Simulation summary

* PbSi5C3Ge3 (space group Pm): WC mean density of states in a window of roughly ±0.4 eV centred on E$_F$ 0.300 states/eV per atom
* AuCuFe2P2 (space group P-4m2): MACE-MPA-0 (machine-learned potential) E$_{form}$ 0.14 eV/atom
* ordered Mg$_{0.5}$Zn$_{0.5}$WO$_4$ (space group P2): TPSS (remark: doubtful) directional harmonic mean hole mass ⟨1/m$_h$*⟩⁻¹ 2.260 m₀
* IrPtAgAl (space group P4mm): GGA-PBE ρ$_{calc}$ 14.01 g/cm^3, mean NN distance 2.683 angstrom, length of lattice vector a 2.867 angstrom, ⟨d⟩ from the Ir site to its 12 NNs 2.744 angstrom
* Ge$_2$ZrSnO$_6$ (space group P4/mmm): DFT-LDA E$_{form}$ -1.87 eV/atom
* PdAuSn8 (space group C222): GGA-PBE mean density of states in a window of roughly ±0.2 eV centred on E$_F$ 0.374 states/eV per atom
* AlGa$_5$P$_3$As$_3$ (space group P3m1), at 4.5 GPa: GFN1-xTB (tight binding) volume 21.5 Å³/atom
* ordered Ga$_{0.5}$Al$_{0.5}$P$_{0.5}$Sb$_{0.5}$ (space group P3m1), on the lattice of GaAlAsSb: PET-MAD-S 1.6 (machine-learned potential) incompressibility 47 GPa
* Li$_2$ScAsS$_4$ (space group C2/m): MACE-MPA-0 (machine-learned potential) (remark: without LO-TO splitting) highest phonon wavenumber at q = 0 (without LO–TO splitting) 322 cm⁻¹
* zinc-blende cadmium sulfide (space group F$\bar{4}$3m): DFT-LDA computed bandgap 1.16 eV [observed: band gap 2.42 eV (sphalerite, 298 K)]
* PbMgSe$_2$ (space group R$\bar{3}$m): SevenNet-0 (machine-learned potential) Voigt–Reuss–Hill shear modulus 26.82 GPa, aggregate Young's modulus Y (VRH) 70.15 GPa, elastic constant C$_{11}$ 86.15 GPa, elastic constant C$_{12}$ 39.79 GPa, elastic constant C$_{13}$ 46.96 GPa, elastic constant C$_{33}$ 114.5 GPa
* Na$_2$O (sodium oxide) (space group Pn$\bar{3}$m): GGA-PBEsol volume 20.9 Å³/atom [observed: Na2O (Fm-3m): volume 14.25 Å³/atom (diffraction)]
* Pb2BiTaO6 (space group P4/mmm): vdW-DF2 mean density of states in a window of roughly ±0.2 eV centred on E$_F$ 0.168 states/eV per atom
* SnPt$_3$Se$_8$ (space group C2/m), +2% biaxial strain in the (100) plane, other dimensions held: PBE+D3(BJ) mean density of states in a window of roughly ±0.4 eV centred on E$_F$ 0.230 states/eV per atom, strain energy 10.87 meV/atom, mean biaxial stress (tension positive) 3.985 GPa
* Zr$_2$Ni (space group I4/mcm): GGA-PBE (remark: doubtful: it includes the strain energy of another functional's geometry) E$_{form}$ -0.34 eV/atom [observed: formation enthalpy -93.5 kJ/mol (by direct synthesis calorimetry)]
* MoSe2, sheet: MS2 directional harmonic mean hole mass ⟨1/m$_h$*⟩⁻¹ 0.614 m₀